Simulation summary

DFT (r2SCAN) predicts that K3OBr (Pm-3m, No. 221) has an electronic contribution to the dielectric constant of 2.71. DFT (r2SCAN) predicts that quartz-type gallium phosphate has an electronic contribution to the dielectric constant of 2.60, a lowest zone-center optical phonon frequency of 53 cm-1 and a highest Γ-point phonon frequency including LO–TO splitting of 1193 cm-1. In the lab, GaPO4 (P3121) shows an electronic permittivity of 2.57 (optical). DFT (r2SCAN) gives CuScS2 (Pnma, No. 62) an electronic contribution to the dielectric constant of 8.98. DFT (r2SCAN) predicts that KCu2AsS4 (I-42m, No. 121) has an electronic contribution to the dielectric constant of 7.71, a wavenumber of the softest optical phonon of 54 cm-1, a highest Γ-point phonon frequency including LO–TO splitting of 401 cm-1 and an in-phase vibration frequency of Cu and its periodic replicas of 93 cm-1. DFT (r2SCAN) predicts that NaAuTe (Pmma, No. 51) has an electronic contribution to the dielectric constant of 6.67, a lowest zone-center optical phonon frequency of 22 cm-1 and a highest Γ-point phonon frequency including LO–TO splitting of 200 cm-1. DFT (r2SCAN) gives CaSnF6 (R-3) an electronic contribution to the dielectric constant of 1.92, a lowest zone-center optical phonon frequency of 71 cm-1 and a highest Γ-point phonon frequency including LO–TO splitting of 637 cm-1. DFT (r2SCAN) gives rutile magnesium fluoride an electronic contribution to the dielectric constant of 1.95. In the lab, it shows an electronic permittivity of 1.91 (rutile). DFT (r2SCAN) predicts that PbI2 (Pmmn) has an electronic contribution to the dielectric constant of 5.90. Experiment gives PbI2 (2H, P-3m1) an electronic permittivity of 5.9 (along c). DFT (r2SCAN) predicts that ZnInPO4 (Pna2_1, No. 33) has an electronic contribution to the dielectric constant of 3.83. hybrid DFT (HSE06) predicts that Tl2CO3 (C2/m) has an electronic contribution to the dielectric constant of 3.42, a lowest zone-center optical phonon frequency of 31 cm-1 and a highest Γ-point phonon frequency including LO–TO splitting of 1514 cm-1. DFT (r2SCAN) predicts that NaZn4P3 (P4/mmm, No. 123) has an electronic contribution to the dielectric constant of 9.44. DFT (r2SCAN) predicts that Li2MgTiO4 (I-4) has an electronic contribution to the dielectric constant of 3.09, a lowest zone-center optical phonon frequency of 253 cm-1 and a highest Γ-point phonon frequency including LO–TO splitting of 842 cm-1.